Within HSE06+D3(BJ), AlIn2GaP3As [Cm] is found to have a theoretical band gap of 1.50 eV.
Within WC, the (010) surface of orthorhombic iron tetraboride (10.5 Å thick film) is found to have a theoretical band gap of 0.00 eV. Experiment gives bulk FeB4 (Pnnm) a band gap of 0 eV (a metal, no gap).
Within PBE, a (10-10) slab of niobium subcarbide (Nb2C) (approx. thickness 8 Å, Ti instead of the outermost Nb) is found to have a theoretical band gap of 0.00 eV.
Within PBEsol, the (100) surface of D022-TiGa3 [I4/mmm] (5.7 Å film) is found to have a theoretical band gap of 0.00 eV. Experiment gives bulk TiGa3 (tetragonal, I4/mmm) a band gap of 0 eV (a metal, no gap).